Computed values

According to PBEsol, quasi-harmonic to first order, WOs3 (space group P63/mmc) has a PBEsol coefficient of linear thermal expansion (CLTE) at room temperature, averaged over the three axes of 5.1 ppm/°C, an average linear thermal expansion coefficient from 300 to 1000 K calculated with PBEsol of 5.3 ppm/°C, a GGA-PBEsol mean Grüneisen coefficient at room temperature of 2.15 and a PBEsol temperature derivative of pressure at constant volume at room temperature of 6.04 MPa/K. According to PBEsol, quasi-harmonic to first order, Ni2RhIr2 (space group C2/m) has a PBEsol coefficient of linear thermal expansion (CLTE) at room temperature, averaged over the three axes of 7.8 ppm/°C, an average linear thermal expansion coefficient from 300 to 1000 K calculated with PBEsol of 8.5 ppm/°C, a GGA-PBEsol mean Grüneisen coefficient at room temperature of 2.20 and a PBEsol temperature derivative of pressure at constant volume at room temperature of 7.03 MPa/K. Experiment gives Lu2Si2O7 (C2/m) a linear thermal expansion coefficient of 5.4 10⁻⁶/K (polycrystal, 295 to 1523 K, dilatometry up to 1250 °C). At the PBEsol, quasi-harmonic to first order level, thortveitite-type lutetium disilicate shows a PBEsol coefficient of linear thermal expansion (CLTE) at room temperature, averaged over the three axes of 1.9 ppm/°C, an average linear thermal expansion coefficient from 300 to 1000 K calculated with PBEsol of 3.1 ppm/°C, a GGA-PBEsol mean Grüneisen coefficient at room temperature of 0.38 and a PBEsol temperature derivative of pressure at constant volume at room temperature of 0.87 MPa/K. According to PBEsol, quasi-harmonic to first order, Mg<sub>4</sub>B<sub>6</sub>O<sub>12</sub>Te (space group No. 217) has a PBEsol coefficient of linear thermal expansion (CLTE) at room temperature, averaged over the three axes of 2.7 ppm/°C, an average linear thermal expansion coefficient from 300 to 1000 K calculated with PBEsol of 4.9 ppm/°C, a GGA-PBEsol mean Grüneisen coefficient at room temperature of 0.56 and a PBEsol temperature derivative of pressure at constant volume at room temperature of 1.30 MPa/K. According to PBEsol, quasi-harmonic to first order, CoO<sub>2</sub> (cobalt(IV) oxide) (space group No. 58) has a PBEsol coefficient of linear thermal expansion (CLTE) at room temperature, averaged over the three axes of 6.7 ppm/°C, an average linear thermal expansion coefficient from 300 to 1000 K calculated with PBEsol of 8.4 ppm/°C, a GGA-PBEsol mean Grüneisen coefficient at room temperature of 1.26 and a PBEsol temperature derivative of pressure at constant volume at room temperature of 4.31 MPa/K. At the PBEsol, quasi-harmonic to first order level, ScSbO<sub>4</sub> (space group No. 65) shows a PBEsol coefficient of linear thermal expansion (CLTE) at room temperature, averaged over the three axes of 4.4 ppm/°C, an average linear thermal expansion coefficient from 300 to 1000 K calculated with PBEsol of 5.8 ppm/°C, a GGA-PBEsol mean Grüneisen coefficient at room temperature of 0.87 and a PBEsol temperature derivative of pressure at constant volume at room temperature of 2.26 MPa/K. Experiment gives Si (Fd-3m) a Grüneisen parameter of 0.44 (298 K, heat capacity taken from Debye model, expansion and bulk modulus). Experiment gives Si (diamond cubic, Fd-3m) a linear thermal expansion coefficient of 2.6 10⁻⁶/K (300 K). Experiment gives Si (phase not stated) a linear thermal expansion coefficient of 2.6 10⁻⁶/K (substrate, simulation input). At the PBEsol, quasi-harmonic to first order level, 9R-elemental silicon shows a PBEsol coefficient of linear thermal expansion (CLTE) at room temperature, averaged over the three axes of 2.4 ppm/°C, an average linear thermal expansion coefficient from 300 to 1000 K calculated with PBEsol of 3.5 ppm/°C, a GGA-PBEsol mean Grüneisen coefficient at room temperature of 0.40, a PBEsol temperature derivative of pressure at constant volume at room temperature of 0.66 MPa/K, a coefficient of linear thermal expansion parallel to the a axis at room temperature calculated with PBEsol of 2.3 ppm/°C and a CTE along b at room temperature (PBEsol) of 2.3 ppm/°C. According to PBEsol, quasi-harmonic to first order, MgRh2TiO6 (space group R3) has a PBEsol coefficient of linear thermal expansion (CLTE) at room temperature, averaged over the three axes of 5.5 ppm/°C, an average linear thermal expansion coefficient from 300 to 1000 K calculated with PBEsol of 7.2 ppm/°C, a GGA-PBEsol mean Grüneisen coefficient at room temperature of 1.16 and a PBEsol temperature derivative of pressure at constant volume at room temperature of 3.46 MPa/K.